{"compound": "Ba2HfSe4", "space_group": "I4/mmm, #139", "system": "(001)-plane biaxial strain: +0.5%", "method": "DD-RSH-CAM", "computed bandgap energy [eV]": 1.4}
{"compound": "CdHgTl2Cl2", "space_group": "P-4m2", "method": "HSE12", "computed bandgap energy [eV]": 0.0}
{"compound": "Ta2PtCu3", "space_group": "R-3m", "method": "HISS", "computed bandgap energy [eV]": 0.0}
{"compound": "Fr2AgAuS2", "space_group": "C2/m, #12", "method": "HISS+SOC", "computed bandgap energy [eV]": 2.9}
{"compound": "ordered Ge0.25Si0.75", "space_group": "Cmcm, #63", "method": "GW (G0W0 from HSE06)", "computed bandgap energy [eV]": 1.2}
{"compound": "Ti3Ir2Pt", "space_group": "P4/mmm, #123", "system": "(001)-plane biaxial strain: -2.4%", "method": "LDA", "computed bandgap energy [eV]": 0.0}
{"compound": "HfPbO4", "space_group": "Cmmm, #65", "method": "LDA", "computed bandgap energy [eV]": 1.2}
{"compound": "ordered In0.2Al0.8N", "space_group": "Imm2, #44", "system": "-3% equibiaxial strain in (001), other strain components zero", "measured": "In0.2Al0.8N (alloy, P63mc): band gap 4.44 eV (film, in the basal plane, 300 K, spectroscopic ellipsometry)", "method": "HSE06", "computed bandgap energy [eV]": 3.7}
{"compound": "TaWSe3S", "space_group": "Pm, #6", "system": "(001)-plane biaxial strain: -0.75%", "method": "r2SCAN", "computed bandgap energy [eV]": 0.0}
{"compound": "MgSO4", "space_group": "Cmcm, #63", "method": "HSE06", "computed bandgap energy [eV]": 7.8}
{"compound": "CsVOBr3Cl", "space_group": "P1, #1", "method": "HSE06", "computed bandgap energy [eV]": 2.1}
{"compound": "Pb2SiGe3", "space_group": "Cm", "method": "AM05", "computed bandgap energy [eV]": 0.0}